BaTb2PdO5 (P4/mbm): theory against experiment

Lattice constant c
- calculated, DFT (PBEsol): 5.837 Å
- expt.: 5.856 Å (diffraction)

Volume
- calculated, SevenNet-l3i5 (machine-learned potential): 14.41 Å³/atom
- calculated, DFT (PBEsol): 13.72 Å³/atom
- calculated, r2SCAN meta-GGA: 13.96 Å³/atom
- expt.: 14.06 Å³/atom (diffraction)

Lattice constant a
- calculated, DFT (PBEsol): 6.505 Å
- expt.: 6.575 Å (diffraction)